r2SCAN+D3(BJ) run on tolbachite (cupric chloride), ultrathin sheet, layer number N = 1 finished: E_vac − E_VBM = 7.09 eV
PBE run on SrPb₂F₆ [P-3m1] (remark: doubtful) finished: hole effective mass mh* harmonically averaged over directions = 4.919 m_0
RPBE+D3 run on 2H-gallium(III) phosphide finished: theoretical smallest direct gap = 1.526 eV [experiment: GaP (wurtzite, P63mc): band gap = 2.13 eV (nanostructure, 4 K)]
PBE run on monoclinic InGaO₃ [C2/m] finished: theoretical smallest direct gap = 1.786 eV [experiment: band gap = 3.3 eV (β-Ga2O3 type, approximate)]
PBE run on TaRuN [P4/nmm] finished: near-Fermi-level density of states (DOS, window half-width ≈ 0.4 eV) = 0.687 states/eV per atom
PBEsol run on Mg₂Ag(001) [I4/mmm], film thickness 20.2 Å finished: γ_surf = 0.79 J m-2
PBE run on InGaAlAs₃(11-20) [P3m1], film thickness 6.2 Å finished: E_vac − E_VBM = 5.12 eV
RPBE run on Sc₂TaNbO₈ [P2] finished: theoretical band gap Eg = 3.48 eV
PBE run on zircon-type ZrSiO₄ finished: cell volume per atom = 11.2 Å^3/atom [experiment: volume = 10.93 Å³/atom (diffraction)]
PBE run on orthorhombic manganese phosphide finished: cell volume per atom = 11.9 Å^3/atom [experiment: volume = 12.34 Å³/atom (diffraction)]
PBE run on alpha-NaHg(001), film thickness 10.7 Å finished: average nearest-neighbor distance ⟨dNN⟩ = 3.189 Å, slab thickness between the outermost nuclei = 8.659 Å, minimum interatomic distance = 3.141 Å
AM05 run on CuPt-type InAlP₂(11-20), film thickness 4.0 Å finished: E_vac − E_VBM = 5.52 eV
HSE06@PBE run on indium disilicate(110) [C2/m], film thickness 15.6 Å finished: E_vac − E_VBM = 8.67 eV
LDA run on HfSnO₄ [P2₁/m], neutral vacancy on the O sublattice (next to 1 Hf and 3 Sn), relative to the pure elements, supercell of 24 atoms finished: E_f = 4.81 eV
PET-OMat-S (machine-learned potential) run on Ga₁₂SbTe₈Se₃ [P3], long dopant–dopant distance (remark: doubtful: it includes the strain energy of another functional's geometry) finished: pair interaction energy (negative = attractive) = 0.057 eV
rev-vdW-DF2 run on 2H-tungsten disulphide [P6₃/mmc], ultrathin sheet, 2 layers thick finished: E_vac − E_VBM = 5.55 eV [experiment: WS2 (R3m): ionisation energy = 5.74 eV (film, 1 layer)]
PBE run on MgCd₂ZnS₃O [Pm] finished: longitudinal wave velocity of the polycrystalline aggregate = 4.052 km s⁻¹, transverse acoustic velocity vT in polycrystalline form = 1.990 km s⁻¹, Debye temperature from elastic constants = 237.8 K
LDA run on TiCoNi₂Al₂(010) [Amm2], film thickness 8.1 Å finished: theoretical band gap Eg = 0.00 eV
PBEsol run on HfPtS₂Se₂ [Imm2], Bi substituting for Hf, 1-in-4 replacement (remark: doubtful: it includes the strain energy of another functional's geometry) finished: substitutional energy = 3.80 eV
PBE run on Bi2Br3I3 [Cm], sheet, 2 layers finished: hole effective mass mh* harmonically averaged over directions = 1.700 m_0
LDA run on Na₂ZnHfO₄ [C2/m], La substituting for Hf, La doping level: 25% (remark: doubtful) finished: net spin magnetization integrated over the cell = 0.336 μ_B, maximum spin magnetic moment on a single atom = 0.055 μ_B
optB88-vdW run on Mo4S3Se4Te [P3m1] finished: theoretical gap between the highest occupied and lowest unoccupied levels = 0.000 eV
PET-OMat-S (machine-learned potential) run on MoGeSi(110) [I4mm], film thickness 7.0 Å finished: γ_surf = 1.70 J m-2
PBEsol run on Ga₂PSb [R3m], Cd substituting for Ga (next to 1 P and 3 Sb), Cd doping level: 7.14% finished: near-Fermi-level density of states (DOS, window half-width ≈ 0.4 eV) = 0.133 states/eV per atom